Calculated properties

[r2SCAN] LiCaF3 in R3c: mean atomic volume = 11.4 Å³ per atom
[r2SCAN] Mn3SeS2 in Imm2: mean atomic volume = 22.4 Å³ per atom
[r2SCAN] Cs2Al2O(PO4)2 in P-1, no. 2: mean atomic volume = 16.7 Å³ per atom
[r2SCAN+rVV10] Sr4Ag2C6Se5 in P321: mean atomic volume = 20.6 Å³ per atom
[r2SCAN] CsCoFeO4 in P63, no. 173: mean atomic volume = 18.1 Å³ per atom
[PBE] Ca2LaAl3 in Cmcm, no. 63: mean atomic volume = 28.4 Å³ per atom
[r2SCAN+U] Ba2MnOF5 in Cmmm: mean atomic volume = 14.7 Å³ per atom
[r2SCAN+U] K5Ni2F12 in R3m, no. 160: mean atomic volume = 16.1 Å³ per atom
[r2SCAN+U] V2MoO6 in P42/mnm, no. 136: mean atomic volume = 10.4 Å³ per atom
[PBE] K2Ca(CO3)2 in R-3m: mean atomic volume = 14.4 Å³ per atom; vs experiment: volume = 13.83 Å³/atom (diffraction)
[PBE] Li2MgCl4 in Imma, no. 74: mean atomic volume = 20.8 Å³ per atom
[r2SCAN] PtIn4 in P4/mmm, no. 123: mean atomic volume = 24.9 Å³ per atom